FeNiNaF7 in C2/c by r2SCAN+U → formation energy -2.40 eV atom⁻¹
NaYF4 in I41/amd by r2SCAN → formation energy -4.01 eV atom⁻¹; vs observed: NaYF4 (alloy, P-6): formation enthalpy -2311 kJ/mol, or -3.992 eV/atom (298 K, oxide melt solution calorimetry)
BiBO3 in R-3c by r2SCAN → formation energy -1.97 eV atom⁻¹
MnClF in Pmmn by r2SCAN+rVV10 → formation energy -2.23 eV atom⁻¹
Mn3B2O6 in Cc by HSE06 → formation energy -2.23 eV atom⁻¹
ThAl2Ba2O7 in C2/c by r2SCAN → formation energy -3.42 eV atom⁻¹
NaPt2O4 in P-1 by r2SCAN+rVV10 → formation energy -0.81 eV atom⁻¹
CuScS2 in R3m by r2SCAN → formation energy -1.46 eV atom⁻¹
AuRhHf in P4/nmm by r2SCAN → formation energy -0.73 eV atom⁻¹
BeAuCuPd2 in P4/nmm by r2SCAN → formation energy -0.32 eV atom⁻¹
FeCo3NiAl3 in R-3m by PBE → formation energy -0.46 eV atom⁻¹
W2ScB6 in R-3m by PBE → formation energy -0.50 eV atom⁻¹
Cl2O4 in P212121 by HSE06+D3 → formation energy 0.21 eV atom⁻¹
Fe2Tl7O2Cl8 in I4/mmm by r2SCAN → formation energy -1.23 eV atom⁻¹
In4Se3 in Pnnm by r2SCAN+rVV10 → formation energy -0.55 eV atom⁻¹
BeCO3 in Cc by HSE06 → formation energy -1.94 eV atom⁻¹; vs observed: BeCO3 (phase not stated): formation enthalpy -245 kcal/mol (298.15 K)